DFT results

With DFT (PBEsol), we obtain for Nb4CP3 (space group Pmmm) (at 10 GPa) a lattice constant a of 3.344 Å, a length of lattice vector b of 4.827 Å, a lattice parameter c of 6.976 Å, a density of 7.028 g/cm³, a mean nearest-neighbour distance of 2.332 Å and a shortest bond length from C to its first coordination sphere of 2.200 Å.
With DFT (PBE), we obtain for trigonal ordered Al0.5Ga0.5P (space group P3m1) an atomic volume of 21 A^3/atom.
Calculations on orthorhombic EuCoAl4 (space group Pmma) with PBE+U yield a lattice constant a of 7.749 Å, a length of lattice vector b of 4.004 Å and a lattice parameter c of 7.084 Å.
With DFT (PBE), we obtain for orthorhombic PdRuFe4 (space group Cmme) (-1.2% biaxial strain in the (001) plane) a density of states within about 0.4 eV of the Fermi energy of 0.982 states/eV per atom, a DOS spin polarization near EF of -14.75 %, a maximum site-projected spin moment of 2.722 Bohr magnetons and an average of the two in-plane principal stresses (tension taken as positive) of -4.581 GPa.
With DFT (PBEsol), we obtain for hexagonal Li4CuAsF3 (space group P6/mmm) (at 4.5 GPa) a calculated electronic band gap of 0.0 eV.
Calculations on rhombohedral PtCu6Al (space group R-3m) with SevenNet-l3i5 (machine-learned potential) (remark: without LO-TO splitting) yield an ω_max(Γ) of 278 cm^-1.
Calculations on rock-salt PbTe (space group Fm-3m) with SevenNet-0 (machine-learned potential) yield an atomic volume of 35 A^3/atom. In experiments on PbTe (Fm-3m), the volume is 33.61 Å³/atom (298 K, diffraction).
Calculations on trigonal Ge2SbGaS5 (space group P3m1) with HSE06 hybrid DFT yield a calculated lowest direct band-gap energy E_dir of 0.822 eV.
Calculations on α-ThSi2-type SrSi2 (-1.2% uniaxial strain along [001]) with DFT (PBE) yield a density of states within about 0.2 eV of the Fermi energy of 0.308 states/eV per atom, a strain energy Es of 1.397 meV/atom and a longitudinal stress in uniaxial tension (+) or compression (−) of -1.630 GPa.
With SevenNet-l3i5 (machine-learned potential), we obtain for MgZn3SnO6 (space group R3m) (-1% uniaxial strain along [1-100]) an atomic volume of 12 A^3/atom.
Calculations on orthorhombic YSc2Al3N6 (space group Amm2) with DFT (PBEsol) yield a formation enthalpy of -1.5 eV per atom.
Calculations on Ge3Si3C2 (space group P3m1) with PET-OMat-S (machine-learned potential) yield an atomic volume of 16 A^3/atom.
Calculations on orthorhombic CuAuBrI (space group Pmm2) (at 4.5 GPa) with PET-OMAD-S (machine-learned potential) yield an atomic volume of 25 A^3/atom.
With PET-OMat-S (machine-learned potential), we obtain for cubic Y2IrNi (space group Fm-3m) an atomic volume of 20 A^3/atom.
Calculations on rhombohedral ordered Sn0.2Si0.3Ge0.5 (space group R3m) with SevenNet-l3i5 (machine-learned potential) yield a C44 of 18.87 GPa.
With r²SCAN+rVV10, we obtain for orthorhombic Al3O4 (space group Imma) a formation enthalpy of -2.8 eV per atom.
Calculations on trigonal AlYO3 (space group P3m1) (at 2 GPa) with HSE06@PBE yield a calculated lowest direct band-gap energy E_dir of 4.949 eV.
With MACE-MPA-0 (machine-learned potential), we obtain for Si2GeP4 (space group P21/m) (remark: without LO-TO splitting) an ω_max(Γ) of 495 cm^-1.
With DFT (PBE), we obtain for hexagonal Zn4InScO7 (space group P63/mmc) (+1% biaxial strain in the (0001) plane) an atomic volume of 13 A^3/atom.
Calculations on tetragonal CuAgCl2 (space group P-4m2) with GFN1-xTB (tight binding) (remark: doubtful: it relaxed to a cell whose proportions differ from the given one's by over 8%) yield an atomic volume of 24 A^3/atom.
Calculations on tetragonal Co3Ag3Sb2 (space group P4mm) with DFT (PBEsol) yield a magnetic moment per atom of 0.5 μB/atom.
With PBE0@PBE, we obtain for tetragonal ordered Na2S0.5Se0.5 (space group P4/mmm) (+2% biaxial strain in the (001) plane, other dimensions held) a calculated lowest direct band-gap energy E_dir of 3.769 eV.
Calculations on Au2PbS3 (space group Cc) (+1% uniaxial strain along [010], other dimensions held) with DFT (PBE) yield a hole effective mass mh* harmonically averaged over directions of 0.371 m₀.
Calculations on orthorhombic ordered Ge0.25Si0.75 (space group Imm2) (+1.5% biaxial strain in the (010) plane, other dimensions held) with GFN1-xTB (tight binding) (remark: without LO-TO splitting) yield an ω_max(Γ) of 413 cm^-1. As measured, Ge0.25Si0.75 (diamond-type random alloy, Fd-3m) has a highest zone-centre phonon of 502 cm⁻¹ (film, 300 K, Raman scattering).
Calculations on orthorhombic Sr2HfPbO6 (space group Pmm2) with DFT (PBEsol) yield an electron effective mass m* of 0.27 m₀.
With DFT-LDA, we obtain for rhombohedral Co2Ni2Cu (space group R3m) (+1.5% biaxial strain in the (0001) plane) a magnetic moment per atom of 0.9 μB/atom.
Calculations on orthorhombic PtPdSi2 (space group Pmn21) (+1.6% biaxial strain in the (001) plane) with DFT-LDA yield a calculated electronic band gap of 0.0 eV.
With PET-MAD-S 1.6 (machine-learned potential), we obtain for tetragonal ordered Sc0.5In0.5N (space group P4/mmm) (-1% uniaxial strain along [001]) an atomic volume of 12 A^3/atom.
With r2SCAN meta-GGA, we obtain for an isolated sheet of ordered Hf0.6Zr0.4S2 (remark: doubtful) an electron effective mass m* of 0.54 m₀.
Calculations on AgO (space group P42/mmc) (-0.8% biaxial strain in the (001) plane) with r2SCAN meta-GGA yield a lowest zone-centre optic mode frequency (negative when imaginary) of 114.3 cm^-1.
Calculations on orthorhombic K5RbS6 (space group Amm2) (-4.5% biaxial strain in the (100) plane) with HSE06@PBE yield a calculated lowest direct band-gap energy E_dir of 2.622 eV.
With r2SCAN meta-GGA, we obtain for tetragonal PbSrTi2O6 (space group P4mm) a formation enthalpy of -3.0 eV per atom.